Calculations on TbCuC₂ (space group Amm2) with DFT-PBEsol yield a volume of 12.2 Å3/atom. Calculations on MgTi2B6 (space group P6/mmm) with DFT (LDA) yield a volume of 8.4 Å3/atom. Calculations on RuPt₂AgCu₄ (space group R3̄m) with PET-OMat-S (machine-learned potential) yield a volume of 13.8 Å3/atom. With DFT-PBEsol, we obtain for nickeline (nickel monoarsenide) (space group P6₃/mmc) (ε_biax = +1.5% in the (101̄0) plane) a volume of 14.1 Å3/atom. When unstrained NiAs (P63/mmc) is measured, the volume is 14.07 Å³/atom (diffraction). Calculations on Freon 13 (space group Cmc2₁) (under an applied pressure of 1.5 GPa) with r2SCAN+D3(BJ) (remark: doubtful: two programs disagree under rVV10) yield a volume of 14.0 Å3/atom. Calculations on Hg₂Mg₃SSe₄ (space group R3m) with DFT-PBEsol yield a volume of 26.5 Å3/atom. Calculations on LiYbAg2Sb2 (space group P-3m1) (+1.5% biaxial strain in the (0001) plane) with DFT-PBEsol yield a volume of 21.6 Å3/atom. Calculations on U₂TlSe₆ (space group Immm) (ε_biax = +1.2% in the (001) plane) with DFT-PBEsol yield a volume of 25.8 Å3/atom. When unstrained U2TlSe6 (Immm) is measured, the volume is 26.97 Å³/atom (100 K, diffraction). Calculations on BeCdSe2 (space group I-42d) with SOGGA yield a volume of 21.5 Å3/atom. Calculations on Ru₃RhAl₄ (space group Cmmm) with r2SCAN-L yield a volume of 13.4 Å3/atom. With DFT-r2SCAN, we obtain for In₃Al₂P₃Sb₂ (space group Imm2) a volume of 26.9 Å3/atom. Calculations on ordered Hf₀.₅Zr₀.₅Si (space group P4/mmm) with vdW-DF-C09 yield a volume of 19.0 Å3/atom. With PET-MAD-S 1.6+D3(BJ) (machine-learned potential), we obtain for carbon bisulfide (space group P4₂/mnm) (remark: doubtful: it relaxed to a cell whose proportions differ from the given one's by over 8%) a volume of 26.5 Å3/atom. Calculations on Mg2Zn2SeTe3 (space group P-4m2) with PBEsol+D3(BJ) yield a volume of 27.9 Å3/atom. Calculations on W₂Ru₅ (space group R3̄m) (ε_biax = -1.2% in the (0001) plane) with PET-OMat-S (machine-learned potential) yield a volume of 14.3 Å3/atom. With DFT-HSE06, we obtain for CuZr₂Sb₃ (space group P4̄m2) a volume of 22.0 Å3/atom. When it is measured, the volume is 22.51 Å³/atom (diffraction).